| formula | symmetry | system | theory | result | experiment |
|---|---|---|---|---|---|
| (100) GaTiO3F surface | No. 83 | - | r2SCAN meta-GGA | surface energy 0.6 J/m² | - |
| ScHfCuAl3 | No. 164 | - | r2SCAN meta-GGA | formation energy -0.5 eV per atom | - |
| (01-18) CsY3Te4 surface | No. 166 | - | r2SCAN+rVV10 | work function 2.7 eV | - |
| OsRh15Ge8 | No. 6 | - | DFT-LDA | density 11.94 g/cm³; energy above competing phases 46 meV/atom; states at Fermi level 0.73 per eV per atom | - |
| NbMnSi | No. 189 | - | r2SCAN meta-GGA | formation energy -0.6 eV per atom | - |
| CaSO3 | P-3 | - | r2SCAN meta-GGA | net magnetic moment 0.0 μB per atom | - |
| Mo7Se8 | No. 2 | - | r2SCAN meta-GGA | formation energy -0.5 eV per atom | - |
| La2Pa2TiN5 | No. 71 | - | r2SCAN meta-GGA | largest atomic moment 0.09 μB; magnetisation 0.07 T; size of the spin polarisation at Fermi level 18 %; lead of parallel spins over the best other order 8 meV per magnetic atom | - |
| In3Nb2O4 | No. 166 | - | r2SCAN+rVV10 | formation energy -1.8 eV per atom | - |
| CuGaSnSeS3 | Pc | - | HSE06 hybrid DFT | formation energy -0.6 eV per atom | - |
| ordered Sn0.5Ge0.25Si0.25 | No. 122 | - | HSE06 hybrid DFT | calculated band gap 0.6 eV | - |
| (011) Ni2InPb2Bi4 surface | No. 31 | no spin | r2SCAN meta-GGA | surface energy 0.2 J/m² | - |
| Ga5Al3GeO14 | Cm | - | DD-r2SCANH with spin-orbit coupling | calculated band gap 6.4 eV | - |
| CuZn2AlTe4 | No. 121 | - | HSE06 with spin-orbit coupling | calculated band gap 1.9 eV | - |
| MnAu6Al2 | No. 189 | - | r2SCAN meta-GGA | largest atomic moment 4.19 μB; magnetisation 0.00 T; size of the spin polarisation at Fermi level 0.00 %; lead of parallel spins over the best other order -83 meV per magnetic atom | - |
| SrCu2TiS4 | Ama2 | - | r2SCAN+rVV10 | formation energy -1.3 eV per atom | - |
| CaAgTlIn | No. 51 | - | r2SCAN meta-GGA | density 7.79 g/cm³; energy above competing phases 12 meV/atom; cohesive energy 2.71 eV/atom; states at Fermi level 0.32 per eV per atom | - |
| Zr6Sn16TaMoO48 | P-31m | - | HSE06 hybrid DFT | calculated band gap 2.2 eV | - |
| Cs2S6O19 | No. 2 | - | r2SCAN+rVV10 | formation energy -1.5 eV per atom | - |
| W2Ge3Si | P-4m2 | (111) surface | r2SCAN meta-GGA | work function 4.6 eV | - |
| Ti4RuO2 | No. 139 | - | r2SCAN meta-GGA | formation energy -1.8 eV per atom | - |
| hexagonal yttria | No. 164 | - | r2SCAN meta-GGA | volume 14 Å³ per atom | Y2O3 (Ia-3): volume = 15.07 Å³/atom (298 K, diffraction) |
| CsNi3S4 | No. 191 | - | r2SCAN meta-GGA | formation energy -0.7 eV per atom | - |
| HgZnGa3As3Se2 | No. 29 | - | r2SCAN+rVV10 | binding energy of a hydrogen-like donor 4.6 meV; orbital radius of a hydrogen-like donor 118.0 Å; static permittivity that screens a point charge 13.4 | - |
| Sc2CSe | No. 166 | - | r2SCAN meta-GGA | formation energy -1.4 eV per atom | - |
| ordered Hf0.5Zr0.5O2 | No. 115 | - | r2SCAN meta-GGA | mean surface energy of the equilibrium shape 1.37 J/m²; share of the equilibrium shape on its main form of face 64 %; flatness of the equilibrium shape 1.17; elongation of the equilibrium shape 1; sphericity of the equilibrium shape 0.91; formation energy of a 5 nm particle -3.608 eV per atom | - |
| Y2Ru3Si | R-3m | - | DFT (PBEsol) | net magnetic moment 0.0 μB per atom | - |
| Pb2ThO4 | No. 166 | - | r2SCAN meta-GGA | shear modulus 12 GPa; Young's modulus 32 GPa | - |
| Pd3CuS | Cc | - | r2SCAN meta-GGA | formation energy -0.2 eV per atom | - |
| V2Mo2O11 | C2 | - | r2SCAN+rVV10 | net magnetic moment 0.0 μB per atom | - |
| SrSb(HTeO6)(OH)F | P21/c | - | r2SCAN meta-GGA | volume 12 Å³ per atom | - |
| Ca4Ag7Co15Mn6O42 | P3 | - | r2SCAN+U+rVV10 | barrier to sliding 0.62 meV/Å² | - |